DFT results

C4H12Br4FeAs (F-43m)
functional: revPBE0
remark: doubtful: the step to a band edge, which was taken from another method's bands, may not hold here
calculated E_gap: 4.0 eV

PtWS4 (R-3m)
functional: HSE06
calculated E_gap: 0.0 eV

W3B4 (Immm)
functional: HSE06
calculated E_gap: 0.0 eV

FePt2Ni (P4/mmm), +2.25% shear strain between [110] and [001]
functional: LDA
calculated E_gap: 0.0 eV

Ga3PAsSb (P3m1), +2% uniaxial strain along [0001], other dimensions held
functional: PBEsol
calculated E_gap: 0.0 eV

CuP2CrSe6 (C2)
functional: vdW-DF
calculated E_gap: 0.5 eV

ordered Hf0.5Zr0.5CoAuZn (P-4m2)
functional: PBEsol+DMFT
calculated E_gap: 0.0 eV

Li2SrPH (Cmcm)
functional: HSE06
calculated E_gap: 2.2 eV

ordered Ge1.25Si1.75C (Pm)
functional: r2SCAN
calculated E_gap: 0.0 eV

LuNbSe4 (C2/c), +1% biaxial strain in the (001) plane, other dimensions held
functional: HSE06
calculated E_gap: 0.4 eV

silver aluminum diselenide (I4/mcm)
functional: HSE06
remark: doubtful
calculated E_gap: 1.1 eV
observed: AgAlSe2 (I-42d): band gap 2.55 eV

In2AlAs2Sb (P-3m1), -1.5% biaxial strain in the (0001) plane, other dimensions held
functional: HSE06
calculated E_gap: 0.0 eV

In3Sb2As (I4/mmm), +0.8% uniaxial strain along [110]
functional: AM05
calculated E_gap: 0.0 eV

VPd3 (P63/mmc)
functional: WC
calculated E_gap: 0.0 eV

Ba4AgAuO6 (Cmcm)
functional: HSE06
calculated E_gap: 3.0 eV

ScO2 (C2/m)
functional: BLYP
calculated E_gap: 3.4 eV